Computed values

## rhombohedral CsGeCl$_{3}$
PBE results
cell parameter a: 7.762 Å
lattice parameter c: 9.768 Å

## minium (Pb$_{3}$O$_{4}$), using the r²SCAN-relaxed structure
QSGW with the vertex results
calculated direct gap E$_{g}$^dir: 3.02 eV

## orthorhombic KH$_{3}$Se$_{2}$O$_{6}$ [Pbcn]
revPBE results
cell parameter a: 17.711 Å
b-axis length: 6.897 Å
lattice parameter c: 6.867 Å

## L12 FePt$_{3}$ [Pm-3m]
LAK results
ΔH$_{f}$: -0.32 eV per atom
measured: formation enthalpy = -82.6 kJ/mol, or -0.214 eV per atom (give or take 0.024)